Computed values

compound & space group & system & functional & remark & result & experiment \\
\hline
Ge4S7Se & P3m1 & on the lattice of Sn4S7Se & DFT (LDA) & doubtful: the gap is so narrow that the bands may be crossed or inverted & computed min. direct gap 0.053 eV & - \\
MnFe2Co2Ni7 & Pmmm & -2% biaxial strain in the (001) plane & DFT-PBE & - & maximum first-shell bond length around iron 2.532 Å; relative change in the (001) interplanar spacing 2.367 % & - \\
α-tin & Fd$\bar{3}$m, no. 227 & - & DFT-r2SCAN & - & modulus of rigidity (Hill average) 25.31 GPa; Young's modulus (Voigt–Reuss–Hill average) 63.60 GPa; C$_{11}$ 67.45 GPa; C$_{12}$ 31.57 GPa; C$_{44}$ 31.88 GPa; Poisson's ratio ν$_H$ in the Hill approximation 0.257 & C11 69.1 GPa (α (diamond cubic)), C12 29 GPa (diamond), C44 32 GPa (inelastic neutron scattering data); Sn (I41/amd): Young's modulus 55 GPa (polycrystal, rolled), Poisson's ratio 0.34 (298 K); Sn (β (tetragonal), I41/amd): shear modulus 20.6 GPa \\
rhombohedral AlGa$_2$ScO$_6$ & R3, no. 146 & - & SevenNet-l3i5 (machine-learned potential) & - & lowest optical phonon frequency at Γ (imaginary shown as negative) 157.7 cm-1 & - \\
rock-salt indium nitride & - & - & DFT-r2SCAN & - & Poisson's ratio ν$_H$ in the Hill approximation 0.254; longitudinal wave velocity of the polycrystalline aggregate 6.268 km/s; transverse acoustic velocity v$_T$ in polycrystalline form 3.598 km/s; Θ$_D$ (elastic) 510.5 K & InN (P63mc): Debye temperature 674 K (300 K) \\
rhombohedral Rb$_{2}$PbSeSO$_{6}$ & R$\bar{3}$m & on the lattice of Rb2CdSeSO6 & DFT-PBEsol & - & hole effective mass (harmonic mean over directions) 3.721 m0 & - \\
Hg2STe & P-4m2 & +0.5% uniaxial strain along [001] & PET-OMAD-S+D3(BJ) (machine-learned potential) & - & average volume per atom 28.8 Å³/atom & - \\
monoclinic Zn$_3$MgHg$_2$Se$_6$ & Cc, no. 9 & - & DFT-PBE & doubtful: it includes the strain energy of another functional's geometry & energy per atom referenced to the P1-ordered phase with 50% unlike pairs -0.811 meV/atom & - \\
monoclinic W$_5$TaN$_6$ & Pm, no. 6 & (001) plane strained biaxially by +1.6% & PET-OMat-S (machine-learned potential) & - & strain energy 8.195 meV/atom; average in-plane stress (tensile positive) 7.536 GPa & - \\
Re$_{4}$STe$_{7}$ & Cm & - & optB88-vdW & - & computed band gap 0.00 eV & - \\
tetragonal ordered InP$_{0.2}$As$_{0.8}$ & I$\bar{4}$, no. 82 & +2% equibiaxial strain in (001), other strain components zero & DFT-PBEsol & - & strain energy 8.273 meV/atom; average in-plane stress (tensile positive) 2.307 GPa & - \\
cubic AgAuMg$_2$ & Fm$\bar{3}$m, no. 225 & - & DFT-r2SCAN & - & average volume per atom 17.6 Å³/atom & - \\
monoclinic BiTa$_3$N$_4$O$_4$ & Cm, no. 8 & - & DFT-r2SCAN & - & electron band mass 1.76 m0 & - \\
ScBi2FeO6 & R3 & +2.25% shear strain between [11-20] and [0001] & revPBE & not the ground state & net magnetic moment μ 0.50 μB per atom & - \\
C40 niobium disilicide & P6$_2$22, no. 180 & - & DFT-r2SCAN & - & compression modulus 184 GPa & bulk modulus 191.5 GPa (single crystal, resonant ultrasound spectroscopy) \\
indium monoselenide (InSe) & - & free-standing 2D crystal & DFT-PBE & - & conduction band minimum below the vacuum level 4.50 eV & - \\
cubic ordered Cu$_2$Sn$_{0.5}$Si$_{0.5}$O$_4$ & F$\bar{4}$3m, no. 216 & - & DFT-PBE & - & net magnetic moment μ 0.29 μB per atom & - \\
rhombohedral InHg & R$\bar{3}$m, no. 166 & (0001) plane strained biaxially by -1.2% & DFT-r2SCAN & - & N(E) within ~0.2 eV of E$_F$ 0.396 states/eV per atom; Fermi velocity averaged over the Fermi surface 13.14 10⁵ m/s & - \\
In2AlGaP3As & Cm & - & PET-OMat-S (machine-learned potential) & - & average volume per atom 24.1 Å³/atom & - \\
trigonal ordered Si$_{0.125}$Ge$_{0.875}$ & P3m1, no. 156 & - & HSE03 & - & computed band gap 0.57 eV & - \\
L10 ZnPt & P4/mmm, no. 123 & (001) plane strained biaxially by +2% & MS2 & - & N(E) within ~0.2 eV of E$_F$ 0.206 states/eV per atom; Fermi velocity averaged over the Fermi surface 10.87 10⁵ m/s & - \\
orthorhombic NiMnF$_4$ & Cmmm, no. 65 & - & DFT-r2SCAN & - & electron band mass 2.46 m0 & - \\
hexagonal ordered Ge$_{0.5}$Si$_{0.5}$C & P6$_3$mc, no. 186 & in the unit cell of TiSiC$_2$ & GLLB-SC & - & computed min. direct gap 4.282 eV & - \\
rhombohedral Ta$_2$NbTi$_2$Si$_5$ & R3m, no. 160 & - & PET-OMAD-S (machine-learned potential) & - & compression modulus 140 GPa & - \\